Task: estimate the PBE+D2 result for InTe in P63/mmc, No. 194.
Answer: mean atomic volume 34 A^3/atom
Experimentally, InTe (Fm-3m) has a volume of 29.22 Å³/atom (diffraction).

Task: estimate the r2SCAN result for ZrGeSiO6 in P2 (at 10 GPa).
Answer: mean atomic volume 16 A^3/atom

Task: estimate the PBEsol result for ZrHf2IrSi4 in Pm, No. 6.
Answer: mean atomic volume 16 A^3/atom

Q: What does r2SCAN give for VNb3N4 in R-3m, No. 166 (under 16 GPa)?
A: The mean atomic volume is 10 A^3/atom.

Q: What does MACE-MPA-0 (machine-learned potential) give for MnCo4Ni3 in P-4m2, No. 115?
A: The mean atomic volume is 11 A^3/atom.

Task: estimate the PBEsol result for D019 Ti3Ga in P63/mmc.
Answer: mean atomic volume 16 A^3/atom
In the lab, Ti3Ga (P63/mmc) shows a volume of 16.54 Å³/atom (diffraction).

Task: estimate the PBEsol result for Hg4Cr2As3I3 in Pm, No. 6 (alternating spin-up and spin-down (010) planes).
Answer: mean atomic volume 29 A^3/atom

Q: What does PET-OMAD-S (machine-learned potential) give for Ba2ZrS4 in I4/mmm, No. 139 (ε_biax = -1% in the (001) plane)?
A: The mean atomic volume is 27 A^3/atom.